First-principles data

Q: What does PBEsol+D3(BJ) give for AlSb (aluminum antimonide)?
A: The atomic volume is 28 Å3/atom.
When AlSb (F-43m) is measured, the volume is 28.86 Å³/atom (diffraction).